We ran PET-OMat-S (machine-learned potential) on SrFe2SnO6 (space group P4/mmm) and found that its average volume per atom is 11.8 Å³ per atom.
We ran r2SCAN on SiGeP2O (space group P21) (biaxially strained by +0.5% in the (010) plane) and found that its average volume per atom is 19.3 Å³ per atom.
We ran MACE-MPA-0 (machine-learned potential) on cubic BSb and found that its average volume per atom is 18.6 Å³ per atom.
When GeSiCSn (space group Cm) (biaxially strained by -1.5% in the (001) plane) is calculated with PBE, the average volume per atom is 18.4 Å³ per atom.
We ran MACE-MPA-0 (machine-learned potential) on ordered ScGa0.5Al0.5O3 (space group R3) and found that its average volume per atom is 10.6 Å³ per atom.
We ran PBEsol on ordered PtPdGe0.5Si1.5 (space group Pm) and found that its average volume per atom is 15.1 Å³ per atom.
We ran SevenNet-l3i5 (machine-learned potential) on CuGaF4 (space group Cmmm) and found that its average volume per atom is 12.8 Å³ per atom.
When C16 NiZr2 (biaxially strained by -1.6% in the (001) plane) is calculated with EAM (force field), the average volume per atom is 17.6 Å³ per atom. In the lab, unstrained NiZr2 (I4/mcm) shows a volume of 18.47 Å³/atom (diffraction).
When ZnHg6S7 (space group I-4m2) is calculated with Stillinger-Weber (force field), the average volume per atom is 24.3 Å³ per atom.
When CdNa2F2Cl2 (space group P4/mmm) is calculated with PET-MAD-S 1.6+D3(BJ) (machine-learned potential), the average volume per atom is 23.3 Å³ per atom.
We ran PBE+D3(BJ) on orthorhombic ZnSiN2 (space group Pna21) (uniaxial strain ε = +3% along [010]) and found that its average volume per atom is 10.5 Å³ per atom.
We ran GFN1-xTB (tight binding) on MoW2TaS8 (space group Pmm2) and found that its average volume per atom is 16.9 Å³ per atom.
We ran PET-MAD-S 1.6 (machine-learned potential) on hexagonal CrSi2 (uniaxial strain ε = +2.4% along [0001]) and found that its average volume per atom is 11.8 Å³ per atom. In experiments on unstrained CrSi2 (P6422), the volume is 12.02 Å³/atom (diffraction).
We ran PBE+U on HfFeCsF7 (space group Cmcm) and found that its average volume per atom is 15.9 Å³ per atom.
We ran PBE+D3(BJ) on MoWS4 (space group P-6m2) and found that its average volume per atom is 17.3 Å³ per atom.
When CdI2-type SnSe2 (at 4 GPa) is calculated with LDA, the average volume per atom is 22.5 Å³ per atom. In the lab, SnSe2 (P-3m1) at ambient pressure shows a volume of 25.64 Å³/atom (diffraction).
We ran r2SCAN on WIn6O12 (space group R-3) (uniaxial strain ε = +2% along [11-20]) and found that its average volume per atom is 12.5 Å³ per atom. In the lab, unstrained WIn6O12 (R-3) shows a volume of 12.19 Å³/atom (diffraction).
When TiSrGeO5 (space group P21/c) (biaxially strained by -2.4% in the (001) plane) is calculated with PBEsol, the average volume per atom is 12.3 Å³ per atom. As measured, unstrained TiSrGeO5 (P21/c) has a volume of 12.75 Å³/atom (diffraction).
When InGa3O6 (space group R3) is calculated with GFN1-xTB (tight binding), the average volume per atom is 11.1 Å³ per atom.
When In3Ag7 (space group P3m1) is calculated with LDA, the average volume per atom is 18.1 Å³ per atom.
When ordered MoS0.5SeTe0.5 (space group P3m1) (biaxially strained by +0.5% in the (0001) plane) is calculated with MACE-MPA-0+D3(BJ) (machine-learned potential), the average volume per atom is 20.9 Å³ per atom.
When ReMoTe4 (space group P-6m2) is calculated with PBE+D3(BJ), the average volume per atom is 24.2 Å³ per atom.
When Bi2VBa (space group I4/mmm) is calculated with SevenNet-l3i5 (machine-learned potential), the average volume per atom is 33.2 Å³ per atom.
We ran r2SCAN on ordered Na0.5Li0.5AuGe (space group Imm2) (biaxially strained by +2.4% in the (100) plane) and found that its average volume per atom is 19.3 Å³ per atom.
When ilmenite-type MnGeO3 (space group R-3) is calculated with PBEsol, the average volume per atom is 10.4 Å³ per atom. In the lab, MnGeO3 (Pbca) shows a volume of 12.07 Å³/atom (diffraction).
When CaHfO2S (space group P4/mmm) is calculated with PBEsol, the average volume per atom is 16.8 Å³ per atom.
When MoFePSb (space group Pm) is calculated with PET-OMat-S (machine-learned potential), the average volume per atom is 15.8 Å³ per atom.
When ordered NaPbCl1.5I1.5 (space group P-4m2) (at 1 GPa) is calculated with LDA, the average volume per atom is 36.9 Å³ per atom.
When Sn3RbCs2I9 (space group P-3m1) is calculated with r2SCAN, the average volume per atom is 48.0 Å³ per atom.
We ran PBE+D3(BJ) on orthorhombic HgO (remark: doubtful) and found that its average volume per atom is 16.8 Å³ per atom. Measurements on HgO (Pnma) find a volume of 16.07 Å³/atom (diffraction).
When MoZrTe8 (space group P422) is calculated with PBEsol, the average volume per atom is 28.7 Å³ per atom.
When Hf2Ge (space group I4/mcm) (biaxially strained by +1.5% in the (100) plane) is calculated with PBEsol, the average volume per atom is 19.1 Å³ per atom.